- AuInSn(11-20) slab (space group R-3m, no. 166), film thickness 7.0 Å: r2SCAN+SOC (remark: doubtful: it includes the strain energy of another functional's geometry) surface energy 0.58 J/m2
- β-manganese monoboride: DFT-PBEsol magnetic moment 0.87 μB/atom [experiment: saturation moment per atom 0.9182 μB (powder, magnetometry)]
- NbMoSe2S2 (space group P3m1), neutral S vacancy (next to 3 Nb), 24-atom cell: GFN1-xTB (tight binding) density of states within about 0.4 eV of the Fermi level 0.440 states/eV per atom
- Ba2ZrSnO6 (space group P4/mmm), neutral O vacancy (next to 2 Sn), 30-atom cell, from the pure elements: RPBE (remark: doubtful: it includes the strain energy of another functional's geometry) formation energy 3.80 eV